With Stillinger-Weber (force field), we obtain for HgZn₃TeS₃ (No. 8) a Hill-averaged shear modulus GH of 29.25 GPa, a Young's modulus E in the Hill approximation of 77.98 GPa, a highest zone-center phonon frequency of the computed cell of 430.8 cm^-1, an alloy formation enthalpy from the Cm parent compounds HgZn₃S₄ and HgZn₃Te₄ of 29.15 meV/atom, a Poisson's ratio (Hill) of 0.333 and a longitudinal acoustic velocity (polycrystalline average) of 4.606 km/s.

Calculations on GaAl5P3As3 (P3m1) with PET-OMAD-S (machine-learned potential) yield a Hill-averaged shear modulus GH of 38.11 GPa, a Young's modulus E in the Hill approximation of 97.48 GPa, a stiffness matrix element C11 of 130.3 GPa, a stiffness matrix element C12 of 54.29 GPa, a stiffness matrix element C13 of 36.11 GPa and a stiffness matrix element C33 of 148.2 GPa.

With DFT-PBEsol, we obtain for Pb₅S₄Se (No. 12) a Hill-averaged shear modulus GH of 32.24 GPa, a Young's modulus E in the Hill approximation of 81.73 GPa, a Poisson's ratio (Hill) of 0.267, a longitudinal acoustic velocity (polycrystalline average) of 3.592 km/s and an aggregate shear-wave velocity VS of 2.024 km/s.

Calculations on InGa₄As₅ (indium gallium arsenide) (No. 160) with DFT-PBEsol yield a Hill-averaged shear modulus GH of 37.83 GPa, a Young's modulus E in the Hill approximation of 95.05 GPa, a stiffness matrix element C11 of 120.6 GPa, a stiffness matrix element C12 of 39.49 GPa, a stiffness matrix element C13 of 32.81 GPa and a stiffness matrix element C33 of 133.6 GPa.

With PET-OMAD-S (machine-learned potential), we obtain for MgCdSn₂P₄ (magnesium cadmium tin phosphide) (No. 82) a Hill-averaged shear modulus GH of 28.20 GPa, a Young's modulus E in the Hill approximation of 73.04 GPa, a stiffness matrix element C11 of 82.89 GPa, a stiffness matrix element C12 of 46.79 GPa, a stiffness matrix element C13 of 47.76 GPa and a stiffness matrix element C33 of 84.44 GPa.

With DFT-PBEsol, we obtain for Cu2FeCl4 (I-42m) a Hill-averaged shear modulus GH of 10.03 GPa, a Young's modulus E in the Hill approximation of 26.38 GPa, a highest zone-center phonon frequency of the computed cell of 318.9 cm^-1, a largest atomic spin magnetic moment of 3.213 μ_B, a Poisson's ratio (Hill) of 0.315 and a longitudinal acoustic velocity (polycrystalline average) of 3.166 km/s.

With PET-MAD-S 1.6 (machine-learned potential), we obtain for Ba₂SrIn₂As₃P (No. 8) a Hill-averaged shear modulus GH of 21.52 GPa, a Young's modulus E in the Hill approximation of 54.52 GPa, a highest zone-center phonon frequency of the computed cell of 246.9 cm^-1, an alloy formation enthalpy from the C2/m parent compounds Ba₂SrIn₂As₄ and Ba₂SrIn₂P₄ of 5.125 meV/atom, a Poisson's ratio (Hill) of 0.267 and a longitudinal acoustic velocity (polycrystalline average) of 3.590 km/s.

Calculations on KRbMg₃GeP₄ (No. 3) with DFT-PBEsol yield a Hill-averaged shear modulus GH of 15.07 GPa, a Young's modulus E in the Hill approximation of 37.90 GPa, a highest zone-center phonon frequency of the computed cell of 373.8 cm^-1, an alloy formation enthalpy from the C222 parent compounds Rb₂Mg₃GeP₄ and K₂Mg₃GeP₄ of 0.316 meV/atom, a Poisson's ratio (Hill) of 0.257 and a longitudinal acoustic velocity (polycrystalline average) of 4.164 km/s.

Calculations on SrCO₃ (No. 40) with SevenNet-l3i5 (machine-learned potential) yield a Hill-averaged shear modulus GH of 17.17 GPa, a Young's modulus E in the Hill approximation of 45.72 GPa, a Poisson's ratio (Hill) of 0.332, a longitudinal acoustic velocity (polycrystalline average) of 4.551 km/s, an aggregate shear-wave velocity VS of 2.284 km/s and a Debye temperature (elastic) of 309.9 K. As measured, SrCO3 (Pnma) has a longitudinal speed of sound of 5.3 km/s (isotropic average from Brillouin elastic constants) and a transverse speed of sound of 2.8 km/s (isotropic average from Brillouin elastic constants). As measured, SrCO3 (strontianite (aragonite type), Pnma) has a shear modulus of 32 GPa (single crystal, 298 K, from single-crystal stiffnesses, Brillouin spectroscopy).

Calculations on Nb₄InGa intermetallic (No. 12) with MACE-MPA-0 (machine-learned potential) yield a Hill-averaged shear modulus GH of 53.98 GPa, a Young's modulus E in the Hill approximation of 144.6 GPa, a Poisson's ratio (Hill) of 0.339, a longitudinal acoustic velocity (polycrystalline average) of 5.141 km/s, an aggregate shear-wave velocity VS of 2.535 km/s and a Debye temperature (elastic) of 321.4 K.

With DFT-PBEsol, we obtain for HfRh₂Zn intermetallic (No. 47) a Hill-averaged shear modulus GH of 49.75 GPa, a Young's modulus E in the Hill approximation of 137.7 GPa and a Poisson's ratio (Hill) of 0.384.

With MACE-MPA-0 (machine-learned potential), we obtain for ZrNbMoCu intermetallic (No. 216) a Hill-averaged shear modulus GH of 43.31 GPa, a Young's modulus E in the Hill approximation of 118.8 GPa, a stiffness matrix element C11 of 199.4 GPa, a stiffness matrix element C12 of 131.9 GPa, a stiffness matrix element C44 of 51.16 GPa and a Poisson's ratio (Hill) of 0.372.

With DFT-PBEsol, we obtain for PbCd₅Te₅S (No. 146) a Hill-averaged shear modulus GH of 9.30 GPa, a Young's modulus E in the Hill approximation of 25.75 GPa, a stiffness matrix element C11 of 48.75 GPa, a stiffness matrix element C12 of 36.13 GPa, a stiffness matrix element C13 of 26.49 GPa and a stiffness matrix element C33 of 60.65 GPa.

With SevenNet-0 (machine-learned potential), we obtain for CdBe₅S₄Te₂ (No. 156) a Hill-averaged shear modulus GH of 17.10 GPa, a Young's modulus E in the Hill approximation of 46.95 GPa, a stiffness matrix element C11 of 86.18 GPa, a stiffness matrix element C12 of 42.85 GPa, a stiffness matrix element C13 of 43.80 GPa and a stiffness matrix element C33 of 129.6 GPa.

Calculations on IrRuCu₂Al₄ intermetallic (No. 35) with PET-OMat-S (machine-learned potential) yield a Hill-averaged shear modulus GH of 87.80 GPa, a Young's modulus E in the Hill approximation of 224.0 GPa, a Poisson's ratio (Hill) of 0.276, a longitudinal acoustic velocity (polycrystalline average) of 5.919 km/s, an aggregate shear-wave velocity VS of 3.294 km/s and a Debye temperature (elastic) of 458.1 K.

With MACE-MPA-0 (machine-learned potential), we obtain for Mg₆NiPtPd₄ intermetallic (No. 139) (remark: doubtful: it relaxed to a cell whose proportions differ from the given one's by over 8%) a Hill-averaged shear modulus GH of 33.98 GPa, a Young's modulus E in the Hill approximation of 90.85 GPa, a highest zone-center phonon frequency of the computed cell of 283.5 cm^-1, an alloy formation enthalpy from the P4/mmm parent compounds Mg₃PtPd₂ and Mg₃NiPd₂ of -8.157 meV/atom, a Poisson's ratio (Hill) of 0.337 and a longitudinal acoustic velocity (polycrystalline average) of 4.361 km/s.

Calculations on Ba₂H₃Cl (No. 164) with DFT-PBEsol yield a Hill-averaged shear modulus GH of 19.49 GPa, a Young's modulus E in the Hill approximation of 49.42 GPa, a stiffness matrix element C11 of 72.88 GPa, a stiffness matrix element C12 of 25.45 GPa and a stiffness matrix element C13 of 20.92 GPa.

With PET-MAD-S 1.6 (machine-learned potential), we obtain for Rb₂LuSbTe₄ (No. 10) a Hill-averaged shear modulus GH of 18.02 GPa, a Young's modulus E in the Hill approximation of 44.64 GPa, a Poisson's ratio (Hill) of 0.238, a longitudinal acoustic velocity (polycrystalline average) of 3.087 km/s, an aggregate shear-wave velocity VS of 1.809 km/s and a Debye temperature (elastic) of 179.4 K.

Calculations on InGa₅BP₇ (No. 160) with DFT-PBEsol yield a Hill-averaged shear modulus GH of 49.30 GPa, a Young's modulus E in the Hill approximation of 124.2 GPa, a stiffness matrix element C11 of 150.6 GPa, a stiffness matrix element C12 of 55.14 GPa, a stiffness matrix element C13 of 43.98 GPa and a stiffness matrix element C33 of 191.3 GPa.

With DFT-PBEsol, we obtain for Mg₂Hg₄Se₅Te (No. 156) a Hill-averaged shear modulus GH of 13.11 GPa, a Young's modulus E in the Hill approximation of 35.99 GPa, a stiffness matrix element C11 of 66.99 GPa, a stiffness matrix element C12 of 42.12 GPa, a stiffness matrix element C13 of 33.25 GPa and a stiffness matrix element C33 of 72.02 GPa.

With SevenNet-l3i5 (machine-learned potential), we obtain for Au3CoNi2O6 (C2/m) (remark: not the ground state) a Hill-averaged shear modulus GH of 31.16 GPa, a Young's modulus E in the Hill approximation of 86.51 GPa, a highest zone-center phonon frequency of the computed cell of 584.3 cm^-1, a Poisson's ratio (Hill) of 0.388, a longitudinal acoustic velocity (polycrystalline average) of 4.137 km/s and an aggregate shear-wave velocity VS of 1.769 km/s.

Calculations on BeZnTe2 (Pmc21) with PET-OMat-S+D3(BJ) (machine-learned potential) yield a Hill-averaged shear modulus GH of 29.38 GPa, a Young's modulus E in the Hill approximation of 74.63 GPa, an energy difference ΔE with respect to the P4̄m2 phase of -3.38 meV/atom, a Poisson's ratio (Hill) of 0.270, a longitudinal acoustic velocity (polycrystalline average) of 4.115 km/s and an aggregate shear-wave velocity VS of 2.309 km/s.

With PET-OMat-S (machine-learned potential), we obtain for Ru2AuAl3 (P4/mmm) a Hill-averaged shear modulus GH of 86.53 GPa, a Young's modulus E in the Hill approximation of 221.2 GPa, a stiffness matrix element C11 of 286.6 GPa, a stiffness matrix element C12 of 130.7 GPa, a stiffness matrix element C13 of 92.14 GPa and a stiffness matrix element C33 of 295.1 GPa.

Calculations on Ti₂V₃Ni intermetallic (No. 166) with PET-OMat-S (machine-learned potential) yield a Hill-averaged shear modulus GH of 52.14 GPa, a Young's modulus E in the Hill approximation of 140.1 GPa, a stiffness matrix element C11 of 205.4 GPa, a stiffness matrix element C12 of 109.7 GPa, a stiffness matrix element C13 of 121.6 GPa and a stiffness matrix element C33 of 227.3 GPa.

With MACE-MPA-0 (machine-learned potential), we obtain for V₃PtN (vanadium platinum nitride) (No. 47) a Hill-averaged shear modulus GH of 67.57 GPa, a Young's modulus E in the Hill approximation of 181.6 GPa, a Poisson's ratio (Hill) of 0.344, a longitudinal acoustic velocity (polycrystalline average) of 5.374 km/s, an aggregate shear-wave velocity VS of 2.620 km/s and a Debye temperature (elastic) of 380.5 K.

With DFT-r2SCAN, we obtain for GeHf₃O₈ (No. 10) a Hill-averaged shear modulus GH of 116.2 GPa, a Young's modulus E in the Hill approximation of 299.8 GPa, a Poisson's ratio (Hill) of 0.290, a longitudinal acoustic velocity (polycrystalline average) of 6.699 km/s and an aggregate shear-wave velocity VS of 3.646 km/s.

With PET-MAD-S 1.6 (machine-learned potential), we obtain for Pb₈S₃Se₄Te (No. 160) a Hill-averaged shear modulus GH of 23.80 GPa, a Young's modulus E in the Hill approximation of 61.52 GPa, a stiffness matrix element C11 of 79.44 GPa, a stiffness matrix element C12 of 28.33 GPa, a stiffness matrix element C13 of 40.15 GPa and a stiffness matrix element C33 of 67.69 GPa.

With SevenNet-l3i5 (machine-learned potential), we obtain for InAsO2 (R-3m) a Hill-averaged shear modulus GH of 30.88 GPa, a Young's modulus E in the Hill approximation of 87.14 GPa, a stiffness matrix element C11 of 179.2 GPa, a stiffness matrix element C12 of 132.6 GPa, a stiffness matrix element C13 of 146.9 GPa and a stiffness matrix element C33 of 327.7 GPa.

Calculations on Ta₃NbW₂Zn₂ intermetallic (No. 107) with PET-OMat-S (machine-learned potential) yield a Hill-averaged shear modulus GH of 83.79 GPa, a Young's modulus E in the Hill approximation of 218.6 GPa, a highest zone-center phonon frequency of the computed cell of 221.7 cm^-1, an alloy formation enthalpy from the P4/mmm parent compounds Nb₂WZn and Ta₂WZn of 0.245 meV/atom, a Poisson's ratio (Hill) of 0.304 and a longitudinal acoustic velocity (polycrystalline average) of 4.600 km/s.

With SevenNet-l3i5 (machine-learned potential), we obtain for Hf3AgCu2 (P4/mmm) a Hill-averaged shear modulus GH of 28.22 GPa, a Young's modulus E in the Hill approximation of 78.58 GPa, a stiffness matrix element C11 of 145.9 GPa, a stiffness matrix element C12 of 98.88 GPa, a stiffness matrix element C13 of 117.2 GPa and a stiffness matrix element C33 of 140.3 GPa.

With MACE-MPA-0 (machine-learned potential), we obtain for Ti₃N (titanium nitride) (No. 167) a Hill-averaged shear modulus GH of 64.99 GPa, a Young's modulus E in the Hill approximation of 168.9 GPa, a stiffness matrix element C11 of 210.9 GPa, a stiffness matrix element C12 of 97.68 GPa, a stiffness matrix element C13 of 90.80 GPa and a stiffness matrix element C33 of 294.2 GPa.

Calculations on InAl₃P₂SbAs (No. 8) with PET-OMAD-S (machine-learned potential) yield a Hill-averaged shear modulus GH of 32.21 GPa, a Young's modulus E in the Hill approximation of 83.01 GPa, a highest zone-center phonon frequency of the computed cell of 388.2 cm^-1, an alloy formation enthalpy from the Cmm2 parent compounds InAl₃P₂Sb₂ and InAl₃P₂As₂ of 9.221 meV/atom, a Poisson's ratio (Hill) of 0.289 and a HV (empirical estimate) of 4.863 GPa.